Experimentally, LiGaS2 (Pna21) has a band gap of 4.15 eV (orthorhombic Pna21, single crystal, optical absorption). We ran LDA on beta-NaFeO2-type lithium gallium sulfide and found that its calculated electronic band gap is 2.82 eV.
We ran PBEsol on In2Al2Se3S3 (C2) and found that its calculated electronic band gap is 0.73 eV.
We ran HSE06@PBE on the Zn₆SeTe₅(100) surface (No. 5) (19.1 Å slab) and found that its calculated electronic band gap is 2.32 eV.
In the lab, Se (P3121) shows a band gap of 1.8 eV (298 K). When selenium (Se) (No. 5) is calculated with r²SCAN+D4, the calculated electronic band gap is 0.68 eV.
We ran HSE06@PBE on the (11-20) surface of CuPt-ordered GaAlAs2 (R3m) (6.1 Å film) and found that its calculated electronic band gap is 0.93 eV.
In the lab, Si0.5Ge0.5 (alloy, amorphous) shows an optical gap of 1.43 eV (film, hydrogenated a-Si,Ge:H, about 50 at.% Ge, magnetron sputtered, Tauc plot). We ran PBEsol on the zinc-blende SiGe(110) surface (No. 216) (7.9 Å layer with hydrogen surface passivation) and found that its calculated electronic band gap is 1.15 eV.
When a (001)-oriented slab of nickel monosilicide (NiSi) (thickness ≈ 14 Å, Pd substituted for the outermost Ni) is calculated with r2SCAN, the calculated electronic band gap is 0.00 eV.
We ran HSE06@PBE on a nanosheet of GaInSeTe (No. 156) (3-layer) and found that its calculated electronic band gap is 0.89 eV.
When bulk In (I4/mmm) is measured, the band gap is 0 eV (a metal, no gap). When the bct indium(101) surface (8.1 Å slab) is calculated with PBE, the calculated electronic band gap is 0.00 eV.
When the AlGaS₃(010) surface (No. 8) (3.6 Å slab) is calculated with PBEsol, the calculated electronic band gap is 1.39 eV.
When Ag₄SO (No. 215) is calculated with r²SCAN+D3(BJ)-ATM, the calculated electronic band gap is 1.09 eV.
Measurements on LaAlO3 (R-3c) find a band gap of 5.6 eV (single crystal, optical measurement). We ran PW91 on LaAlO3 (I4/mcm) and found that its calculated electronic band gap is 3.58 eV.